{"compound": "WRuO4", "space_group": "#65", "system": "-2.25% biaxial strain in the (100) plane, other dimensions held", "method": "DFT-PBEsol", "density of states within about 0.2 eV of the Fermi level [states/eV per atom]": 0.434, "energy relative to the unstrained cell [meV/atom]": 25.38, "mean in-plane stress, positive in tension [GPa]": -17.62}
{"compound": "Mg2SSe", "space_group": "R-3m", "system": "-1.2% biaxial strain in the (11-20) plane", "method": "PBEsol+D3(BJ)", "lowest optical phonon at the zone centre (negative if imaginary) [cm⁻¹]": 151.8}
{"compound": "alpha-cristobalite SiO2", "space_group": "P41212", "system": "+2% uniaxial strain along [110]", "method": "Vashishta (force field)", "volume [Å³ per atom]": 14, "experiment": "unstrained SiO2 (P41212): volume 14.11 Å³/atom (10 K, diffraction)"}
{"compound": "ReSSe", "space_group": "#156", "system": "on the lattice of WSSe", "method": "PBE+D3(BJ)", "magnetic moment [μB per atom]": 0.0}